Al6NP5 (P31m, no. 157), -1.2% biaxial strain parallel to (0001) by DFT (PBEsol) => lowest ω_opt(Γ) (< 0 if imaginary) 106.8 cm⁻¹, mean electronic dielectric constant ε_∞ 8.471, isotropically averaged refractive index n(λ → ∞) 2.911
Au2Cu2In3Sn (Pmm2) by PET-OMat-S (machine-learned potential) => formation enthalpy -0.09 eV/atom
Hf4S2Se8Zr (P3m1, no. 156) by optB86b-vdW (remark: doubtful: it includes the strain energy of another functional's geometry) => formation enthalpy -1.43 eV/atom
Sc3AlGaN5 (scandium aluminum gallium nitride) (Imm2, no. 44), +1.5% biaxial strain parallel to (010) by r2SCAN meta-GGA => V/N 10.6 Å^3/atom
Pd-Au-Sn compound PdAuSn8 (C222, no. 21) by DFT (PBEsol) => mean density of states in a window of roughly ±0.2 eV centred on E_F 0.390 states/eV per atom
BaPbSn2O6 (barium lead tin oxide) (I-42m, no. 121) by HSE06@PBE => calculated band gap E_g 2.20 eV
Ni3Ge2 (nickel germanide) (P-6m2, no. 187) by DFT (PBEsol) => mean density of states in a window of roughly ±0.2 eV centred on E_F 0.471 states/eV per atom
δ-NNb by DFT (PBE) => bulk modulus B 307 GPa; vs lab value: bulk modulus 292 GPa (single crystal, from measured single-crystal elastic constants)